Simulation summary

formula; symmetry; system; functional; result; lab value
rhombohedral Mg1 O6 Rh2 Ti1; R3, no. 146; temperature: 300; Boltzmann equation in PET-MAD, on a structure that the potential relaxed and DFT didn't; "coherence fraction κ_C/κ_L at 300 K (MLIP, BTE) 1.27 %; 4ph share of the total scattering rate of heat-carrying phonons at 300 K (phonon BTE with an ML potential) 2.9 %; phonon MFP at 50% of cumulative κ_L at 300 K from the Boltzmann transport equation with an MLIP 59.7 nm; lattice contribution to the a-axis thermal conductivity at 300 K (MLFF + BTE) 17.29 W/(m·K); lattice contribution to the thermal conductivity along b at 300 K (Boltzmann transport, ML interatomic potential) 17.29 W/(m·K); c-axis lattice thermal conductivity at 300 K from the Boltzmann transport equation with a machine-learned potential 18.56 W/(m·K)"; -
Zn2SiO4; I-42d; -; r²SCAN, for one domain at 0 K; magnitude of d_33 along [001] 0.0 pC/N; -
orthorhombic Ge6 La2 Ni1; Cmce, no. 64; -; r2SCAN; "density ρ 6.83 g/cc; formation energy with respect to competing phases 25 meV/atom; E_coh per atom 4.57 eV/atom; density of states at the Fermi level 0.27 per eV per atom"; -
CoBe; Pm-3m; no spin; r2SCAN; mean atomic volume 8.5 Å3/atom; CoBe (Pm-3m): volume = 8.85 Å³/atom (diffraction)
rhombohedral Bi2 S2 Se1; R3m, no. 160; -; Meep, on r²SCAN with the gap of HSE06; "wire-grid extinction ratio (ER) at λ = 365 nm 51.5 dB; transmittance of the wire-grid polariser at a wavelength of 365 nm 53 %"; -
monoclinic As2 O8 Te1; C2/m, no. 12; -; vdW-DF3-opt2; "density ρ 5.08 g/cc; formation energy with respect to competing phases 188 meV/atom"; -
monoclinic As1 La2 Mo2 O12 Tl1; C2/c, no. 15; -; r2SCAN; net magnetization 0.00 Bohr magnetons per atom; -
CaO; Fm-3m; temperature: 300, grain: 20; Boltzmann equation in PET-MAD, on a structure that the potential relaxed and DFT didn't; κ_l,avg (grain size 20 nm, 300 K, MLIP-BTE) 9.97 W/(m·K); -
orthorhombic B2 Cs1 O6 Ta1; Pmn2_1, no. 31; -; r²SCAN+rVV10; ΔH_f -2.82 eV/atom; -
monoclinic Au4 Pd3; C2/m, no. 12; -; r2SCAN; "density ρ 16.06 g/cc; formation energy with respect to competing phases 2 meV/atom; E_coh per atom 3.82 eV/atom; density of states at the Fermi level 0.32 per eV per atom"; -
triclinic Cd2 S1 Se7 Si3; P1, no. 1; -; r2SCAN; mean atomic volume 26.6 Å3/atom; -
trigonal Sb1 Sn2; P-3m1, no. 164; -; r2SCAN; ρ(300 K) for 8 nm × 8 nm wire from r2SCAN 26.3 μΩ cm; -